First-principles data

## Ru(dmbd)(CO)3 adsorbed on Ru(10-11), dmbd: 2,3-dimethylbutadiene
RPBE//rev-vdW-DF2 results
remark: the same calculation in rev-vdW-DF2 missed its lab check on binding energies; some starts fell apart, so it may be short-lived
ΔG of adsorption at 200 °C and a pressure of 10 Pa, harmonic adsorbate model: 0.03 eV
ΔG of adsorption at 300 °C and a pressure of 10 Pa, harmonic adsorbate model: 0.37 eV
ΔG of adsorption at 400 °C and a pressure of 10 Pa, harmonic adsorbate model: 0.70 eV

## gaseous Pd(iPr-amd)2, iPr-amd: N,N'-diisopropylacetamidinato
ωB97M-V//PBE0-D3(BJ) results
spin multiplicity 2S+1 of the electronic ground state: 1

## amorphous Ga2O3, Ga atom (bonded to 6 O; 3.85 Å from the defect) at an O vacancy (charge 0; the missing O was bonded to 4 Ga; nearest metals Ga at 1.4 Å, Ga at 2.0 Å, Ga at 2.1 Å, Ga at 2.2 Å and Ga at 3.4 Å)
r²SCAN results
remark: such values missed their lab check; a learned potential made the glass
C_Q(⁷¹Ga): -10.7 MHz
EFG asymmetry parameter η: 0.85

## α-cristobalite SiO2(101) with an F coverage of 4.9 nm⁻², ligand transfer F* + SiHCl(CH3)2 → Cl* + SiHF(CH3)2, which hands Cl to a top Si atom (originally bonded to 3 O and 1 F), surface area of 1.63 nm² per cell
transition-state theory on r²SCAN+rVV10 results
remark: this method missed its lab check on barriers
log10 of the reaction rate per free site (s⁻¹) from the gas at 1 Torr and 150 °C: -17.9
log10 of the reaction rate per free site (s⁻¹) from the gas at 1 Torr and 250 °C: -14.3
log10 of the reaction rate per free site (s⁻¹) from the gas at 1 Torr and 350 °C: -11.9
log10 of the surface reaction rate constant in s⁻¹ at 150 °C, from the adsorbed state: -10.8
log10 of the surface reaction rate constant in s⁻¹ at 250 °C, from the adsorbed state: -6.5
log10 of the surface reaction rate constant in s⁻¹ at 350 °C, from the adsorbed state: -3.6

## amorphous-phase InGaZnO4, Ga atom (bonded to 4 O; 3.87 Å from the defect) at an O vacancy holding one H (charge +1; as H on metal; the missing O was bonded to 1 In and 3 Ga; nearest metals Ga at 2.0 Å, Ga at 2.3 Å, Ga at 2.4 Å, In at 2.5 Å and Ga at 3.7 Å)
HSE06 on r²SCAN geometries results
remark: such values missed their lab check; a learned potential made the glass
C_Q(⁷¹Ga): -14.9 MHz

## adsorbate-free Ir(111), Hf atom (bonded to 4 Cl, and to 2 Ir of the surface) of intact adsorbed HfCl4, surface coverage 0.98 nm⁻²
PBEsol ΔSCF on r²SCAN+rVV10 geometries results
remark: not checked against measurements; less sure for a transition metal in a compound
work-function-corrected Hf 4f7/2 binding energy shift vs. Hf with 4 bonded Cl neighbours in HfCl4 vapour (Φ of the adsorbate-free surface added): -2.80 eV

## amorphous In-Zn oxide (In:Zn = 1:2), In atom (bonded to 4 O and 1 H; to 4 O without the defect; 1.86 Å from the defect) at interstitial H (charge -1; as H on metal; nearest metals Zn at 1.6 Å, In at 1.9 Å, Zn at 2.7 Å, Zn at 2.8 Å and Zn at 2.8 Å)
r²SCAN results
remark: not checked against measurements; a learned potential made the glass; the structure isn't a minimum in HSE06; usually not the lowest form at this charge; without the cell's charged background, about 0.2 eV higher per unit of positive charge; with the core hole its sign may differ
In 1s BE shift (initial state only) vs. mean In BE of the defect-free film: 0.47 eV
initial-state In 1s core-level shift (CLS) from the same atom's binding energy in the pristine structure: 0.28 eV

## 4H-SiC, carbon-site fluorine next to a fluorine interstitial defect, 4H polytype, charge +1, spin 1/2, on the quasi-cubic site of C, about C1 symmetry, nucleus: Si with 4 C at 1.89 to 1.91 Å, 3.26 Å from the atom with the most spin
PBEsol on HSE06 geometries results
remark: probably depends on the cell's size
spin-up minus spin-down electron count in the atom's Voronoi cell: 0.017 electrons

## ZrN [Fm-3m, #225], zinc interstitial defect
PBEsol on r²SCAN geometries results
remark: not checked against measurements; it pushes an atom of N off its site
solution energy of Zn relative to bulk Zn: 8.12 eV

## Mo-site-doped 2H-MoSe2 (P63/mmc) with an atomic ratio Ta/(Mo + Ta) of 4.17% (6.7×10²⁰ cm⁻³), bulk layered material, ordered neutral dopants, lattice constants fixed at pristine r2SCAN+rVV10 values, SOC neglected
HSE06 on r²SCAN+rVV10 geometries results
remark: not checked against measurements
ΔE_V on doping (host-core aligned): 0.099 eV
spectral weight retained by the valence band edge: 96 %
VBM weight on Ta: 2.5 %
change in CBM energy due to doping, with the host atom cores as reference: 0.038 eV
spectral weight retained by the conduction band edge: 98 %
percentage contribution of tantalum to the conduction band minimum (CBM): 0.4 %

## O vacancy in the vicinity of the a-InGaZn4O7/a-HfO2 interface, site in the amorphous HfO2 film, 5.4 Å off interface 1, CN = 3 (Hf)
HSE06 results
remark: one site in one model; one charge is only metastable; the defect moves or rebonds away from this site; not converged with the cell's size; a lower structure may be missing; this method missed its lab check
Fermi level above the amorphous InGaZn4O7 VBM at which charge states +2 and +1 have equal formation energy: 5.64 eV
depth of the (+2/+1) defect level below the conduction band edge of amorphous InGaZn4O7: -3.17 eV
Fermi level above the amorphous HfO2 VBM at which charge states +2 and +1 have equal formation energy: 5.51 eV
depth of the (+2/+1) defect level below the conduction band edge of amorphous HfO2: 0.05 eV
Fermi level above the amorphous InGaZn4O7 VBM at which charge states +2 and 0 have equal formation energy: 4.58 eV
depth of the (+2/0) defect level below the conduction band edge of amorphous InGaZn4O7: -2.11 eV

## Hf4CuP [P4/mcc], r2SCAN structure
LAK results
(ρ₀λ)_a, constant mean free path: 18.6 ×10⁻¹⁶ Ω m²
ρ₀λ product along c (constant mean free path approximation): 12.2 ×10⁻¹⁶ Ω m²
constant-mean-free-path ρλ (harmonic mean over the three principal axes): 15.8 ×10⁻¹⁶ Ω m²

## La3Pd5Si [Imma, #74], geometry optimized at the r²SCAN level, axis convention a < c < b
LAK results
Sharvin conductance per unit area through the (001) plane: 0.205 ×10¹⁵ S/m²
Sharvin conductance per unit area through the (100) plane: 0.262 ×10¹⁵ S/m²
Sharvin conductance per unit area through the (010) plane: 0.221 ×10¹⁵ S/m²
Sharvin conductance per unit area through the (110) plane: 0.255 ×10¹⁵ S/m²
Sharvin conductance per unit area through the (101) plane: 0.240 ×10¹⁵ S/m²
Sharvin conductance per unit area through the (011) plane: 0.215 ×10¹⁵ S/m²

## clean InP(110), reaction N (adatom) + P (top layer) → N (top layer) + P (adatom) (an adatom's exchange into the top layer), 1.47 nm² cell
rev-vdW-DF2//r²SCAN+rVV10 results
remark: not checked against measurements
energy of the products relative to the reactants: 0.38 eV

## otherwise H-covered AlN(0001)-2×2 with N adatoms, reaction NH2* + H* → NH3(g) (recombinative desorption) at an adatom and the nearest rest atom (N-H and Al-NH2), in-plane supercell area of 1.00 nm²
transition-state theory on RPBE//r²SCAN+rVV10 results
remark: r2SCAN+rVV10 missed its lab check on barriers; the products lie above the transition state
base-10 logarithm of the rate constant in s⁻¹ for crossing the activation barrier at 1100 °C: 5.5
base-10 logarithm of the rate constant in s⁻¹ for crossing the activation barrier at 1350 °C: 6.6
base-10 logarithm of the rate constant in s⁻¹ for crossing the activation barrier at 1600 °C: 7.4

## Cl atom transfer from adsorbed SiBr2Cl2 to the Si-terminated C54-TiSi2(111) surface, leaving SiBr2Cl*
r²SCAN+rVV10//rev-vdW-DF2 results
remark: not checked against measurements
reaction energy relative to isolated adsorbed species, without coadsorbate interactions: -0.71 eV

## fluorinated (0001)-oriented alpha-phase Al2O3, fluorine areal density 15.3×10¹⁴ cm⁻², ligand transfer F* + SiHCl(CH3)2 → Cl* + SiHF(CH3)2, which hands Cl to a top Al atom (originally bonded to 3 O and 3 F), surface area of 1.37 nm² per cell
transition-state theory on ωB97M-V//r²SCAN+rVV10 results
remark: r2SCAN+rVV10 missed its lab check on barriers; a surface atom is also pulled from its site
log10 of the surface reaction rate constant in s⁻¹ at 150 °C, from the adsorbed state: -19.4
log10 of the surface reaction rate constant in s⁻¹ at 250 °C, from the adsorbed state: -13.3
log10 of the surface reaction rate constant in s⁻¹ at 350 °C, from the adsorbed state: -9.1

## oxygen-deficient ferroelectric o-phase Hf0.75Zr0.25O2 (Pca2_1), uncompensated, O-site vacancy fraction 6.25%, zero stress, single Hf24Zr8O60 SQS, single domain, axis 1 ∥ long axis, axis 3 ∥ P (fluorite reference)
r²SCAN results
remark: not checked against measurements
C11: 367 GPa
C22: 383 GPa
C33: 353 GPa
C23: 121 GPa
C13: 109 GPa
C12: 144 GPa

## anatase TiO2 with 2 Ga for Ti and 1 O vacancy in 12 formula units, lowest arrangement found, stress-free, space group C2/m
r²SCAN+rVV10 results
remark: not checked against measurements
VBM O fraction: 0.96
fraction of Ti character at the bottom of the conduction band: 0.94
fraction of O character at the bottom of the conduction band: 0.05

## Si3N4 on the polar faces of Al0.25Ga0.75N, N vacancy (charge +1; 3.4 Å into the amorphous Si3N4 from the interface at the metal face (0001) of Al0.25Ga0.75N; nearest its centre are Si at 1.6 Å, Si at 1.6 Å and Si at 2.6 Å) in a stack
PBEsol on HSE06 geometries results
remark: atoms' shifts narrowly missed their lab check; one small model of the interface
initial-state N 1s core-electron binding energy shift (ΔCEBE) induced by the defect on one atom lying 2.7 Å from its centre, the highest in value of 3 classes at that radius: 0.67 eV
initial-state N 1s BE with the defect minus that without it, for one atom 2.8 Å from the defect center: 0.51 eV
defect-induced N 1s core-level binding energy shift (initial-state approximation, single atom at 2.9 Å from the defect centre, lower-valued of 2 groups there): 0.19 eV
initial-state N 1s BE shift due to the defect for the atom with the higher of 2 distinct values 2.9 Å from its center: 0.39 eV
initial-state N 1s BE with the defect minus that without it, for one atom 3.0 Å from the defect center: 0.15 eV
initial-state N 1s BE with the defect minus that without it, for one atom 3.3 Å from the defect center: 0.48 eV

## the reaction Mo(NH)F5* → Mo(HF)NF4* on Mo/N-terminated β-Mo2N(001)
optB88-vdW//rev-vdW-DF2 results
remark: the same calculation in rev-vdW-DF2 missed its lab check; a lower path, on which other bonds change too, may exist
intrinsic activation energy of the surface step, from the adsorbed reactant: 1.33 eV

## an isolated pair of neutral Mg and Ti atoms, lowest electronic state found, the interaction energy over the bare nuclei's repulsion
scalar-relativistic r²SCAN results
remark: not checked against measurements; r2SCAN's free Ti atom has a configuration that isn't the lowest in CCSD(T)
screening function at an interatomic distance of 1.4 Å: 0.00510
screening function at an interatomic distance of 1.5 Å: 0.00393
screening function at an interatomic distance of 1.6 Å: 0.00300
screening function at an interatomic distance of 1.8 Å: 0.00174
screening function at an interatomic distance of 2 Å: 0.000950
screening function at an interatomic distance of 2.2 Å: 0.000364

## CaPd2P2 [I4/mmm, #139]
r²SCAN + SOC results
remark: not checked against measurements
EPC constant λ: 0.478
λ_tr along the a axis: 0.608
transport EPC constant λ_tr (c axis): 0.409
logarithmic average phonon frequency ω_log: 14.6 meV
experiment: electron–phonon coupling constant 0.46 (single crystal, by McMillan's formula)

## W [Im-3m, #229], isolated 0.67 nm thick (110) slab, slab of 3 atomic layers, ordered N adlayer (7 atoms/nm²) on the top surface, 300 K, transport along [1-1-1]
PBEsol + non-self-consistent spin-orbit coupling on rescaled r²SCAN geometries results
remark: not checked against measurements
conductance per unit width in the ballistic limit (Fermi energy shifted by -0.2 eV): 7.66 G₀/nm
conductance per unit width in the ballistic limit (Fermi energy shifted by -0.1 eV): 7.97 G₀/nm
conductance per unit width in the ballistic limit (Fermi energy shifted by +0.1 eV): 6.93 G₀/nm
conductance per unit width in the ballistic limit (Fermi energy shifted by +0.2 eV): 6.98 G₀/nm